Within GGA-PBEsol, A15 SiV3 [Pm-3n] (remark: doubtful: it includes the strain energy of another functional's geometry) is found to have a ΔHf of -0.5 eV atom⁻¹. When it is measured, the formation enthalpy is -154.9 kJ/mol (cubic).

Within GGA-PBE, spinel Ga2MgO4 is found to have a calculated Eg (direct) of 3.374 eV.

Within MACE-MPA-0 (machine-learned potential), tetragonal SrSnO3 [I4/mcm] is found to have a volume per atom of 14 A^3/atom. Experimentally, SrSnO3 (Pnma) has a volume of 13.07 Å³/atom (diffraction).

LuO4Ta [P-4m2] was studied in r²SCAN, where its ΔHf equals -3.3 eV atom⁻¹.

wurtzite AlSb [P63mc] was studied in GGA-PBEsol, where its volume per atom equals 29 A^3/atom. Experimentally, AlSb (F-43m) has a volume of 28.86 Å³/atom (diffraction).

Within vdW-DF-C09, cubic BaO3Ti (under uniaxial strain of +0.5% in the [110] direction) is found to have a me* of 0.56 m_e. In the lab, unstrained BaO3Ti (phase not stated) shows an electron mass of 10 m_e (smallest effective mass, slightly oxygen-deficient).

defect chalcopyrite In2Se4Zn (-2% biaxial strain parallel to (001)) was studied in GGA-PBEsol, where its strain perpendicular to the (001) plane equals 2.032 %.

Be3Cd2Zn2S7 [R3m] (on the lattice of Be3Cd2Zn2Se7) was studied in GGA-PBEsol, where its me* equals 0.20 m_e.